| Crystal | Symmetry | System | Theory | Remark | Result | expt. |
|---|---|---|---|---|---|---|
| ordered Sn0.5Si0.5O2 | Pc, no. 7 | +1% uniaxial deformation along [010] | r²SCAN | doubtful | hole mass (harmonic mean over directions) 5.292 m_e | - |
| BaZn2As2 | Pnma, no. 62 | -1.5% uniaxial deformation along [100] | PET-OMAD-S+D3(BJ) (machine-learned potential) | - | energy relative to the unstrained cell 0.925 meV/atom; uniaxial stress, positive in tension -0.907 GPa | - |
| ZrSi2CGe2 | Imm2, no. 44 | - | LDA | without LO-TO splitting | top optical phonon 747 cm-1 | - |
| Ba2TiRuO6 | Fm-3m, no. 225 | initially in the Fm-3m phase | r²SCAN | doubtful: it includes the strain energy of another functional's geometry | energy of formation -2.73 eV/atom | - |
| t-HfO2 | - | under biaxial strain of +2% in the (001) plane | PBE0@PBE | - | calculated band gap 6.92 eV | unstrained HfO2 (phase not stated): band gap = 5.5 eV (approximate) |
| ZrSSe | - | 2D slab, +3% in-plane biaxial strain | HSE06 | - | calculated smallest direct gap 2.138 eV | - |
| Ru3Ga4 | C2/m, no. 12 | +1% (100) biaxial strain, out-of-plane dimension fixed | r²SCAN | - | density of states within about 0.2 eV of the Fermi level 0.718 states/eV per atom | - |
| HfSSe | P3m1, no. 156 | - | PBE+rVV10L | doubtful: it includes the strain energy of another functional's geometry | energy of formation -1.48 eV/atom | - |
| Zr3CN | R3c, no. 161 | under biaxial strain of +3% in the (0001) plane | LDA (VWN) | - | density of states within about 0.2 eV of the Fermi level 0.781 states/eV per atom | - |
| LaOBiS2 | - | 2D slab, +3% in-plane biaxial strain | RPBE | - | ionization energy 5.36 eV | - |
| LaNdH6 | R-3m, no. 166 | under biaxial strain of +1.5% in the (0001) plane | PET-OMat-S (machine-learned potential) | - | energy relative to the unstrained cell 2.913 meV/atom; mean in-plane stress, positive in tension 2.909 GPa | - |
| Ni2ZnP2O8 | Fddd | - | PBE+U | - | energy of formation -2.04 eV/atom | - |
| Sn6S5Se | Amm2, no. 38 | - | PBE | doubtful: it includes the strain energy of another functional's geometry | energy of formation -0.49 eV/atom | - |
| Co2ZrSi2 | I4/mmm, no. 139 | - | PBEsol | - | volume 13.2 Å³/atom | - |
| ordered Ba0.5Sr0.5TiO3 | P4mm, no. 99 | - | PBEsol | - | lattice constant a 3.934 Å; lattice constant c 7.952 Å; density 5.623 g/cm³; mean distance to the nearest neighbour 2.082 Å | - |
| Nb2ZrN3 | P-3m1, no. 164 | - | PBE | - | volume 11.1 Å³/atom | - |
| CdInAlO4 | R3m, no. 160 | - | PBE | - | calculated smallest direct gap 1.158 eV | - |
| HP-clinoenstatite MgSiO3 | - | - | PBEsol | - | volume 10.1 Å³/atom | MgSiO3 (Pbca): volume = 10.39 Å³/atom (diffraction) |
| In2GaSb3 | P-3m1, no. 164 | - | r²SCAN | - | lattice constant a 4.218 Å; lattice constant c 10.38 Å; density 6.903 g/cm³; mean distance to the nearest neighbour 2.956 Å | - |
| KSnI2Br | Amm2, no. 38 | at a pressure of 3 GPa | HSEsol | - | calculated band gap 0.00 eV | - |
| LiCu2 | P-3m1 | - | PET-OMAD-S (machine-learned potential) | - | energy of formation 0.02 eV/atom | - |
| cubic perovskite BaRuO3 | Pm-3m | - | HSE06 | - | calculated band gap 0.00 eV | - |
| FeCo9 | Amm2, no. 38 | -3% uniaxial deformation along [010] | LDA | - | net moment 1.63 μB/atom | - |
| Ba3Fe2O5S | P4/mmm, no. 123 | - | PBE | - | net moment 0.76 μB/atom | - |